How well do first-principles methods describe o-LiBH4?

Formation energy. In the lab it is -184 kJ/mol, or -0.318 eV/atom (formation enthalpy, 298 K), -190 kJ/mol, or -0.329 eV per atom (formation enthalpy, at 298 K, by solution calorimetry), -191 kJ/mol, or -0.33 eV/atom (formation enthalpy, orthorhombic) and -45 kcal/mol, or -0.325 eV/atom (formation enthalpy, 298 K). Calculations give -0.323 eV/atom with vdW-DF-cx, -0.319 eV/atom with revPBE+D3, -0.343 eV/atom with PBEsol, -0.35 eV/atom with PBE+D3, -0.36 eV/atom with PBE0, -0.374 eV/atom with r2SCAN, -0.359 eV/atom with HSE06, -0.414 eV/atom with LDA, -0.335 eV/atom with MACE-MPA-0 (a learned potential that was trained on PBE), at its own relaxed structure and not DFT's, -0.327 eV/atom with BEEF-vdW, -0.411 eV/atom with MS2, -0.353 eV/atom with vdW-DF3-opt2, -0.385 eV/atom with optB88-vdW and -0.338 eV/atom with PBE.

Bulk modulus. Experiment gives 14.5 GPa. Calculations give 15 GPa with r2SCAN.

Density. In the lab it is 0.669 g/cm³ (orthorhombic, 298 K, from X-ray cell), 0.68 g/cm³ and 0.666 g/cm³. Calculations give 0.7 g/cm³ with r2SCAN, 0.72 g/cm³ with rev-vdW-DF2 and 0.7 g/cm³ with r2SCANh.